Formula	Space group	System	Method	Remark	CBM depth below vacuum [eV]	lab value
GeInS3	-	nanosheet	mBEEF	-	4.88	-
(11-20) As2K2PbSn surface	P3m1	film thickness 10.5 Å	r²SCAN	-	2.97	-
InSiTe3	C2/m	nanosheet, 2-layer stack	HSE06+D3	-	4.33	-
CdTe	Pbca	(010) surface, 9.2 Å film	r²SCAN	-	3.61	CdTe (F-43m): electron affinity 4.28 eV
KPrS2	R-3m	(11-20) surface, 4.1 Å film	PBEsol	-	3.19	-
(010) Ba2CaMoO6 surface	C2/m	film thickness 11.7 Å	r²SCAN	-	2.74	-
BaCdS2	Pnma	(001) surface, 13.8 Å film	HSE06	-	3.43	-
(001) FrRb2TaTe4 surface	I-42m	film thickness 9.2 Å	HISS	-	3.10	-
Bi2F8Ni	-	V_F⁰ (next to 2 Ni) in a sheet, 33-atom host supercell	BEEF-vdW	doubtful	5.57	-
(100) S5TeZn6 surface	C2	film thickness 11.6 Å	r²SCAN+D3(BJ)-ATM	-	3.46	-
BaSrMgAs2	Cmc21	(100) surface, 6.8 Å film	HSE06	-	2.94	-
(100) Cu2GeSSe2 surface	Cmc21	film thickness 5.8 Å	BLYP	-	3.86	-